First-principles data

According to PET-OMat-S (machine-learned potential), trigonal RuCoNiSi6 in P3m1 has a second-order elastic constant C44 of 47.37 GPa. At the GGA-PBEsol level, tetragonal SnSi9 in I-4 (same cell size and shape as GeSi9) (remark: doubtful) shows an electron effective mass m* of 0.25 m₀. At the HSE06@PBE level, a 2D sheet of Al6Se5S shows a CBM depth below vacuum of 3.62 eV. According to PET-MAD-S 1.6 (machine-learned potential), orthorhombic Ge3Si7 in Imm2 (under biaxial strain of +1.6% in the (001) plane, other dimensions fixed) has an energy difference ΔE with respect to the unstrained lattice of 6.092 meV atom⁻¹ and a ⟨σ∥⟩ (tension positive) of 2.822 GPa. According to LDA, cubic perovskite PbSnO3 has an electron effective mass m* of 0.20 m₀. At the GGA-PBE level, a 2D sheet of GeSSe (same cell size and shape as PtSSe) (remark: doubtful) shows an ionization potential of 6.64 eV. Experimentally, RuP2 (Pnnm) has an optical gap of 0.8 eV (single crystal, 298 K, contains 0.85 wt% Sn from flux, optical absorption edge). According to TPSS, marcasite-type RuP2 has a computed Eg of 0.48 eV. According to r²SCAN, Cr2Sn2O7 in I41/amd has a maximum atom-resolved spin moment of 3.040 Bohr magnetons. At the GGA-PBE level, rhombohedral Mn6Pd7Al13 in R-3 shows an E_form of -0.49 eV/atom. At the PET-MAD-S 1.6+D3(BJ) (machine-learned potential) level, Mo2SSe2Te in P3m1 (+0.75% biaxial strain in the (0001) plane) shows a mean atomic volume of 21.3 Å^3/atom. At the GGA-PBEsol level, trigonal ZrSi3C3Sn in P3m1 shows a computed Eg of 0.00 eV. According to GGA-PBE, monoclinic ScInNb2O8 in P2 has an electron effective mass m* of 1.87 m₀. According to MACE-MPA-0 (machine-learned potential), trigonal Co2PtSi6 in P-3m1 has a polycrystalline shear modulus in the Voigt-Reuss-Hill approximation of 48.85 GPa, a polycrystalline Young's modulus (Hill) of 133.9 GPa, a second-order elastic constant C11 of 245.6 GPa, a second-order elastic constant C12 of 130.0 GPa, a second-order elastic constant C13 of 137.0 GPa and a second-order elastic constant C33 of 259.2 GPa. According to PET-OMat-S (machine-learned potential), Co2B in I4/mcm (-1.5% biaxial strain in the (001) plane) has an energy difference ΔE with respect to the unstrained lattice of 5.545 meV atom⁻¹ and a ⟨σ∥⟩ (tension positive) of -6.996 GPa. As measured, SnO2 (rutile, P42/mnm) has a band gap of 3.8 eV (powder, UV-vis-NIR diffuse reflectance). According to HSE03, trigonal SnO2 in P3_221 has a computed Eg^dir of 3.154 eV. At the r2SCAN+rVV10 level, 1T-TaSe2 in P-3m1 (-3% biaxial strain in the (0001) plane) shows a near-Fermi-level density of states (DOS, window half-width ≈ 0.2 eV) of 0.450 states/eV per atom, an average Fermi velocity of 6.039 10⁵ m/s, an energy difference ΔE with respect to the unstrained lattice of 22.49 meV atom⁻¹ and a ⟨σ∥⟩ (tension positive) of -5.431 GPa. According to optB88-vdW, trigonal HfSnS3Se in P3m1 (+2.4% [1-100] uniaxial strain, lateral dimensions fixed) has a hole effective mass (harmonic mean over directions) of 0.321 m₀. According to LDA, trigonal GeBiSb3Te7 in P3m1 (remark: doubtful: the gap is so narrow that the bands may be inverted) has a hole effective mass (harmonic mean over directions) of 0.099 m₀. According to WC, monoclinic Hf6C5 in C2/m (under biaxial strain of +2.4% in the (001) plane) has a near-Fermi-level density of states (DOS, window half-width ≈ 0.4 eV) of 0.244 states/eV per atom. According to PBE+U, trigonal Cu2AlGaSe4 in P-3m1 has a hole effective mass (harmonic mean over directions) of 0.513 m₀. At the GGA-PBE level, orthorhombic MnCoPtPd in Pmm2 (ε_[100] = -1%, uniaxial) shows a unit-cell edge length a of 2.723 Å, a b lattice parameter of 3.722 Å, a unit cell dimension c of 5.482 Å, a density ρ of 12.42 g/cc, a mean distance to the closest neighbouring atom of 2.670 Å and a d_min(Mn–first shell) of 2.691 Å. At the SCAN level, monoclinic InGaAl6N8 in C2/m shows a mean atomic volume of 9.0 Å^3/atom. At the GGA-PBEsol level, tetragonal Ba2MnVO6 in P4/mmm shows a bulk modulus B of 168 GPa. In experiments on CrNiAs (P-62m), the ordered moment is 1.25 μB (powder, for Cr, neutron diffraction). According to GGA-PBE, CrNiAs in P-62m has a near-Fermi-level density of states (DOS, window half-width ≈ 0.2 eV) of 0.531 states/eV per atom, a spin polarisation in the vicinity of the Fermi level of 49.87 % and a maximum atom-resolved spin moment of 2.585 Bohr magnetons.